Computed values

Calculations on CuAgIn2S4 [I-4] with GAM yield a formation energy per atom of -0.37 eV per atom.

Calculations on KSrP [R-3m] with MS2 (remark: doubtful: it includes the strain energy of another functional's geometry) yield a formation energy per atom of -0.71 eV per atom.

Calculations on ordered Mg0.25Zn0.75Se [P-43m] with LDA yield a cell volume per atom of 23.1 Å³/atom.

With HSE06, we obtain for AgAl2O3Cl [Cm] a cell volume per atom of 14.9 Å³/atom.

Calculations on LiAgSe [F-43m] (lattice fixed to that of LiAgTe) with MACE-MPA-0 (machine-learned potential) (remark: without LO-TO splitting) yield a highest-frequency Γ mode without LO–TO splitting of 134 cm^-1.

With r²SCAN, we obtain for Cu5Sn [C2] an avg. NN distance at the Cu site (12 neighbors) of 2.648 angstrom.

Calculations on BaYTe2 [R-3m] with PBEsol yield a bulk modulus B of 48 GPa.

Calculations on rhombohedral V2O3 (under biaxial strain of -2% in the (10-10) plane) with r²SCAN yield a magnetic moment of 0.80 μ_B/atom.

Calculations on Ba2YSbO6 [R-3] with PBEsol yield a formation energy per atom of -2.77 eV per atom.

Calculations on KAgRbIrH6 [F-43m] with PBEsol yield a lowest ω_opt(Γ) (< 0 if imaginary) of -421.9 cm^-1, an average ε_∞ of 4.967, a directionally averaged long-wavelength refractive index of 2.229 and an extraordinary minus ordinary refractive index of 0.000.

Calculations on ordered SrMg0.5Zn0.5 [P4/mmm] (+2.25% shear deformation between [100] and [001]) with HSE06 (remark: without LO-TO splitting) yield a highest-frequency Γ mode without LO–TO splitting of 163 cm^-1.

With rev-vdW-DF2, we obtain for AlBN2 [Cm] (+1% biaxial strain in the (010) plane) a distance from aluminum to the furthest atom in its first coordination sphere of 2.144 angstrom and a strain perpendicular to the (010) plane of -0.199 %.

With PBEsol, we obtain for Mn2CoSn [F-43m] (remark: doubtful) a calculated energy gap of 0.00 eV.

Calculations on CuS [P63mc] (-1.2% biaxial strain in the (0001) plane) with PET-OMat-S (machine-learned potential) yield a cell volume per atom of 17.4 Å³/atom. In the lab, unstrained CuS (P63/mmc) shows a volume of 17.01 Å³/atom (diffraction).

Calculations on Hg8S6TeSe [Pm] with optB88-vdW yield a ΔH_mix relative to Hg4S3Se (Pmn21) and Hg4S3Te (Pmn21) of 1.617 meV/atom.

Calculations on Al3InAs4 [P-43m] (at 1.5 GPa) with BLYP (remark: without LO-TO splitting) yield a highest-frequency Γ mode without LO–TO splitting of 349 cm^-1.

Calculations on TaRuAs [F-43m] with MS-B86bl yield an electron effective mass of 0.23 m_e.

Calculations on Sr2PdTeO6 [C2/m] with TASK yield a harmonic mean of the directional hole effective masses of 2.913 m_e.

Calculations on CsGeSbBr6 [P312] with PBEsol yield a Hill shear modulus of 3.66 GPa, an aggregate Young's modulus Y (VRH) of 9.97 GPa, a C11 of 20.34 GPa, a C12 of 12.60 GPa and a C13 of 9.24 GPa.

Calculations on SiGe7 [P-4m2] (-1% uniaxial strain along [110]) with HSE06 yield a lowest ω_opt(Γ) (< 0 if imaginary) of 74.90 cm^-1.

Calculations on In3S2 [R-3m] with r²SCAN+SOC yield a cell volume per atom of 24.8 Å³/atom.

With PBEsol, we obtain for AuAlSe2 [P42/m] a harmonic mean of the directional hole effective masses of 0.585 m_e, a Hill shear modulus of 6.98 GPa, an aggregate Young's modulus Y (VRH) of 18.00 GPa, a C11 of 17.14 GPa and a C12 of 9.67 GPa.

Calculations on Cd3S2Te [I-4m2] with Stillinger-Weber (force field) yield a cell volume per atom of 27.6 Å³/atom.

With PBEsol, we obtain for MgHg2Zn2S5 [Imm2] (remark: without LO-TO splitting) a highest-frequency Γ mode without LO–TO splitting of 376 cm^-1.